Computed values

PBEsol run on Si5CGe4 (R3m), +2% uniaxial strain along [0001] finished: atomic volume = 19.2 A^3/atom
PBE run on Sc₄YN₅ (No. 139), uniaxially strained by +0.5% along [001] finished: atomic volume = 12.3 A^3/atom
PW91 run on K₂NiO₂ (No. 139), -2.4% isotropic strain within the (001) plane finished: atomic volume = 19.5 A^3/atom [expt.: unstrained K2NiO2 (I4/mmm): volume 20.06 Å³/atom (diffraction)]
MACE-MPA-0 (machine-learned potential) run on Li2MnCoP2 (P-4m2), +0.5% biaxial strain in the (001) plane finished: atomic volume = 13.5 A^3/atom
LAK run on Co₃Ni₂Si₁₀ (No. 139) finished: atomic volume = 12.8 A^3/atom
PBEsol run on Mg₃Cd₂O₅ (No. 71), +1% isotropic strain within the (001) plane finished: atomic volume = 11.0 A^3/atom
PBEsol run on Mg3ZnO4 (R-3m) finished: atomic volume = 9.5 A^3/atom
r²SCAN run on Ti₃WIrCu₅ (No. 38), under 2 GPa finished: atomic volume = 13.6 A^3/atom
PBEsol run on manganese mononitride (MnN) (No. 186) finished: atomic volume = 9.5 A^3/atom
SevenNet-0 (machine-learned potential) run on SbNbS₄ (No. 65) finished: atomic volume = 23.9 A^3/atom
GFN1-xTB (tight binding) run on Ga₄P₃As (No. 38), uniaxially strained by +0.75% along [100] finished: atomic volume = 22.9 A^3/atom
PBEsol run on Pb3NP (Pm-3m) finished: atomic volume = 23.6 A^3/atom
r²SCAN run on BFO (BiFeO₃) (No. 160) finished: atomic volume = 13.2 A^3/atom [expt.: BiFeO3 (R3c): volume 12.46 Å³/atom (298 K, diffraction)]
r²SCAN run on Ba₂ScNbO₆ (No. 123) finished: atomic volume = 14.1 A^3/atom
PBE run on In3SbSeTe5 (Cm) finished: atomic volume = 32.6 A^3/atom
PET-OMat-S (machine-learned potential) run on BeFeCo₂ (No. 123) finished: atomic volume = 10.1 A^3/atom
CHGNet 0.3.0 (machine-learned potential) run on NiCo₃Si₈ (No. 65), -1.6% isotropic strain within the (010) plane finished: atomic volume = 12.8 A^3/atom
GFN1-xTB (tight binding) run on Ga3AlN4 (Cm), +2% biaxial strain in the (001) plane finished: atomic volume = 13.1 A^3/atom
PBEsol run on RuNiAl₄ (No. 139) finished: atomic volume = 15.9 A^3/atom
MACE-MPA-0 (machine-learned potential) run on In₄B₂NSb₅ (No. 156) finished: atomic volume = 24.4 A^3/atom
PBE run on HfWN2 (P-6m2), -1.6% uniaxial strain along [0001] finished: atomic volume = 10.9 A^3/atom
PET-OMAD-S (machine-learned potential) run on InAl₅N₆ (No. 8) finished: atomic volume = 11.2 A^3/atom
PBEsol run on Au₄In₇Sb (No. 38), uniaxially strained by -3% along [010] finished: atomic volume = 23.4 A^3/atom
PBE run on Mg₅S₄Se (No. 160) finished: atomic volume = 23.8 A^3/atom